Calculated properties

Ru₂PdNi₃GeSi₂ (Ama2), at p = 6 GPa
functional: r²SCAN
volume per atom: 12 Å^3/atom

Ba2Zn7Tl (P-4m2)
functional: PET-OMat-S (machine-learned potential)
volume per atom: 24 Å^3/atom

TiS3 (Cmcm)
functional: rev-vdW-DF2
volume per atom: 19 Å^3/atom
lab value: TiS3 (P21/m): volume 18.12 Å³/atom (293 K, diffraction)

Pd₈Ag (I4/mmm), (001)-plane biaxial strain: +3.6%
functional: SevenNet-l3i5 (machine-learned potential)
volume per atom: 16 Å^3/atom